First-principles data

When LiGaO2 (Pna21) is measured, the optical gap is 5.6 eV (at an unstated temperature, on a sample made by ion exchange). According to DD-RSH-CAM with spin-orbit coupling, α-LiGaO2 has a calculated Eg of 7.60 eV.